Calculated properties

PBEsol gives the (100) surface of Cd3SeTe2 (I-4m2) (6.7 Å film) a calculated band gap E_g of 1.3 eV.
PBE predicts that the (112̄0) surface plane of Pb₂PF (R3̄m, No. 166) (thickness t = 8.3 Å) has a surface energy of 0.3 J/m².
PBEsol gives Mg₂LaNi (Cmcm, No. 63) a lattice parameter along the a axis of 4.170 Å, a b of 10.04 Å, a lattice parameter c of 8.242 Å, a crystal density of 4.737 g/cm³, a mean nearest-neighbour (NN) spacing of 2.756 Å and a shortest interatomic distance of 2.723 Å. As measured, it has a = 4.227, b = 10.303, c = 8.36 Å (on the paper's own axes).
PBE predicts that NiCu₂ (C2/m, No. 12) has a shortest interatomic distance of 2.483 Å.
r2SCAN predicts that a neutral V_C center (next to 1 Si and 3 Zr) in ZrSiC₂ (P3m1, No. 156) (supercell of 32 atoms) has a mean outward displacement of first-shell atoms from the defect site of -0.091 Å and a maximum host-atom displacement of 0.147 Å.
PBEsol gives the (110) surface plane of Sc₂GaAlN₄ (P4/mmm, No. 123) (thickness t = 4.3 Å) a mean nearest-neighbour (NN) spacing of 2.045 Å, a geometric slab thickness excluding atomic radii of 2.226 Å and a shortest interatomic distance of 1.942 Å.
r2SCAN gives O substituting for N (next to 2 Al and 2 Ga) in AlGa2N3 (Cmc21) (16.7% O) (remark: doubtful: the moment doesn't fit the electron count, so bands are partly filled on this k-mesh) a calculated largest eigenvalue gap in the neighborhood of the Fermi level of 1.762 eV and a calculated energy gap between occupied and unoccupied states of 0.000 eV. Experimentally, AlGa2N3 (alloy, P63mc) has a band gap of 4.09 eV (film, photoluminescence peak).
PBEsol gives a neutral Oᵢ center in tetragonal MoSi₂ (supercell of 27 atoms) a density of states within about 0.4 eV of the Fermi energy of 0.176 states/eV per atom.
PBEsol predicts that the (100) surface plane of FeCoB₂ (Pmn2₁, No. 31) (thickness t = 7.5 Å) has a density of states within about 0.2 eV of the Fermi energy of 0.599 states/eV per atom, a spin polarization near E_F of -62.35 % and a largest on-site spin moment of 1.821 μ_B.
PET-OMAD-S+D3(BJ) (machine-learned potential) predicts that a nanosheet of BiSbSe₃ (R3m, No. 160) (3 layers thick) has an energy of cleavage of 0.7 J/m².
r2SCAN+rVV10 predicts that a nanosheet of NbWSe₄ (Pmmn, No. 59) (2 layers thick) has a calculated band gap E_g of 0.0 eV.
PBE gives NbWMo₂Ge₄Si₄ (P1, No. 1) a crystal density of 8.164 g/cm³, a mean nearest-neighbour (NN) spacing of 2.657 Å, a lattice parameter along the a axis of 4.699 Å, a b of 6.575 Å, a lattice parameter c of 6.627 Å and an average nearest-neighbor distance around W (CN = 10) of 2.701 Å.